rhombohedral NiCu6 (space group R-3) by PBEsol → volume 11.1 Å³ per atom
trigonal ZnSnCl6 (space group P3) by r²SCAN → volume 24.2 Å³ per atom
tetragonal Cs2InBr4Cl (space group I4mm) by PET-OMat-S (machine-learned potential) → volume 43.5 Å³ per atom
triclinic C18H14O2Se2 (space group P-1) by HSE06+D3 → volume 11.0 Å³ per atom
rhombohedral InB4N3P2 (space group R3m) by PBEsol → volume 10.0 Å³ per atom
tetragonal AgCu3Bi3 (space group I4mm) by r2SCAN+SOC → volume 21.4 Å³ per atom
cubic carbon disulfide (space group Pa-3), +0.8% biaxial strain parallel to (001) by r2SCAN+D3(BJ) → volume 26.4 Å³ per atom
monoclinic Cd2Zn4SSe5 (space group Cm) by Stillinger-Weber (force field) → volume 23.9 Å³ per atom
orthorhombic Mo5Ge (space group Cmmm) by BEEF-vdW → volume 15.6 Å³ per atom
tetragonal Pd3Ni3GeSi5 (space group P4mm) by HSE12s → volume 12.9 Å³ per atom
tetragonal CeRuBiO (space group P4/nmm) by HSE06 → volume 20.3 Å³ per atom
Cu2InSeS2 (space group Cc) by r²SCAN → volume 20.8 Å³ per atom
monoclinic Ta2Mo4C3 (space group C2/m), -1.6% biaxial strain parallel to (001) by r²SCAN → volume 12.7 Å³ per atom
tetragonal Rb2HgSnSe4 (space group I-42m) by LDA → volume 28.2 Å³ per atom
cubic ordered Hf0.5Zr0.5Fe2 (space group F-43m) by r²SCAN → volume 14.7 Å³ per atom
HfNbGe2 (space group P-6m2), at 5 GPa by r²SCAN → volume 18.3 Å³ per atom
tetragonal Cs2MoOBr5 (space group I4mm) by CHGNet 0.3.0 (machine-learned potential) → volume 37.1 Å³ per atom
cubic Ir7Cd (space group Fm-3m) by r²SCAN → volume 14.7 Å³ per atom
orthorhombic La4Au3Li (space group Pmm2) by PBEsol → volume 26.7 Å³ per atom
FeSi-type PtAl by BEEF-vdW → volume 15.0 Å³ per atom
trigonal Ge3Si2C (space group P3m1), +1.5% axial strain in the [0001] direction by PET-OMAD-S (machine-learned potential) → volume 18.2 Å³ per atom
hexagonal vanadium disilicide by MACE-MPA-0 (machine-learned potential) → volume 12.6 Å³ per atom [measured: volume 12.82 Å³/atom (diffraction)]
rhombohedral hexalithium uranate (space group R-3m), +1% biaxial strain parallel to (0001) by r²SCAN → volume 11.6 Å³ per atom [measured: unstrained Li6UO6 (R-3m): volume 11.35 Å³/atom (diffraction)]
rhombohedral CdGa4Sb4S (space group R3m), +2.4% axial strain in the [11-20] direction by vdW-DF2 → volume 32.5 Å³ per atom
rhombohedral Sn3Ge6C (space group R3m) by GFN1-xTB (tight binding) → volume 23.9 Å³ per atom
zincblende zinc sulfide (space group F-43m) by Stillinger-Weber (force field) → volume 19.7 Å³ per atom [measured: volume 20.51 Å³/atom (diffraction)]
rhombohedral Pd2Co3Ni2 (space group R3m) by PBEsol → volume 11.8 Å³ per atom
ilmenite zinc metastannate, -1% axial strain in the [0001] direction by CHGNet 0.3.0 (machine-learned potential) → volume 11.9 Å³ per atom
scheelite-type barium tungstate (space group I41/a), -2% biaxial strain parallel to (100) by PBEsol → volume 16.3 Å³ per atom
tetragonal MnFe8Pt3Pd4 (space group P4mm) by r²SCAN → volume 13.7 Å³ per atom
cubic AgBaCoH6 (space group F-43m) by r²SCAN → volume 11.1 Å³ per atom
hexagonal Pt5Si (space group P-62m) by PET-OMat-S (machine-learned potential) → volume 15.2 Å³ per atom